Calculated properties

Q: What does DFT-LDA give for In4TeSe2S in P3m1, trigonal?
A: The formation energy is -0.5 eV per atom.

Q: What does r2SCAN meta-GGA give for tetragonal PbTiO3 in P4mm, tetragonal?
A: The formation energy is -2.6 eV per atom.
As measured, it has a formation enthalpy of -1198.7 kJ/mol (macedonite, 298.15 K).

Task: estimate the SevenNet-0+D3(BJ) (machine-learned potential) result for NaLiTa2O6 in Pmm2, orthorhombic.
Answer: formation energy -2.7 eV per atom

Q: What does DFT (PBE) give for B2 AuCd in Pm-3m?
A: The formation energy is -0.2 eV per atom.
Experiment gives AuCd (Pm-3m) a formation enthalpy of -37.8 kJ/mol, or -0.196 eV/atom.